Computed values

Calculations on monoclinic YGaAl2N4 (Pm, monoclinic) with WC yield a theoretical smallest direct gap of 2.642 eV.

When WS2 (R3m) is measured, the smallest direct gap is 2.06 eV (3R, 77 K, A exciton transition energy, exciton binding not added). With HSE06, we obtain for WS2 (R3m) a theoretical smallest direct gap of 2.421 eV.

With revPBE+D3(BJ), we obtain for rhombohedral Mg2SnGeO6 (R3, rhombohedral) (under 8 GPa pressure) a theoretical smallest direct gap of 3.442 eV.

Calculations on AlGaAs2 (P-4m2) (on the lattice of AlGaP2) with HSE06@PBE yield a theoretical smallest direct gap of 1.987 eV.

In the lab, unstrained GaSe (P63/mmc) shows a smallest direct gap of 1.97 eV (powder, diffuse reflectance). Calculations on 2H beta-GaSe (biaxially strained by +1.6% in the (0001) plane, cell otherwise fixed) with PBE+D3(BJ) yield a theoretical smallest direct gap of 0.540 eV.

Calculations on orthorhombic B2NP (Cmm2, orthorhombic) (under 2 GPa pressure) with PBEsol0 yield a theoretical smallest direct gap of 2.390 eV.

With HSEsol, we obtain for a sheet of TiPt2Se3S3 (remark: doubtful: the step to a band edge, which was taken from another method's bands, may not hold here) a theoretical smallest direct gap of 0.625 eV.

Measurements on InSe (P63/mmc) find a band gap of 1.28 eV. Calculations on β-InSe (P63/mmc) with PBEsol+D3 yield a theoretical smallest direct gap of 0.301 eV.